Calculated properties

LiSc2Be8P8 (C2/m) by r2SCAN meta-GGA -> ΔE_f -0.67 eV atom⁻¹
Li3In2 (R-3m) by r2SCAN meta-GGA -> ΔE_f -0.38 eV atom⁻¹ [measured: formation enthalpy -130.5 kJ/mol, or -0.2705 eV/atom (298 K, solution calorimetry in liquid tin)]
Li4ZnWN4 (Pmmn) by r2SCAN meta-GGA -> ΔE_f -0.77 eV atom⁻¹
ZrGe2 (Cmcm) by r2SCAN meta-GGA -> ΔE_f -0.63 eV atom⁻¹
Hg3BrF5 (Cm) by r2SCAN+D4 -> ΔE_f -1.41 eV atom⁻¹
Hg2AuSbF6 (R-3) by r2SCAN+rVV10 -> ΔE_f -1.80 eV atom⁻¹
PaBC (Cmcm) by r2SCAN meta-GGA -> ΔE_f -0.72 eV atom⁻¹
AgCdBr3 (R-3) by HSE06 hybrid DFT -> ΔE_f -0.80 eV atom⁻¹